Calculated properties

- Nb₂In₂C [P-3m1, no. 164]: r²SCAN energy of formation -0.3 eV/atom
- TiTaFe₄Al₂ [P4/mmm, no. 123], (111) slab: r²SCAN work function 4.2 eV
- MgNi₂O₃ [Fm-3m, no. 225]: r²SCAN calculated least direct gap 2.67 eV
- AlSiS₃ [R-3, no. 148]: r²SCAN+rVV10 volume 19 Å³/atom
- KBiS₂ [R-3m, no. 166]: HSE06 calculated least direct gap 2.46 eV, calculated band gap with spin-orbit coupling 1.55 eV; vs experiment: band gap 1.55 eV (powder, diffuse reflectance); KBiS2 (alloy, Fm-3m): band gap 1.23 eV (diffuse reflectance)
- RbTlGaAlS₄ [C2/c, no. 15]: r²SCAN net moment 0.0 μB/atom
- Ni2HfGa [Fm-3m]: r²SCAN density 11.11 g/cm³, energy above competing phases 56 meV/atom, cohesive energy 5.18 eV/atom, states at Fermi level 0.68 per eV per atom
- TiSbTe4 [Cm]: r²SCAN+D4 net moment 0.0 μB/atom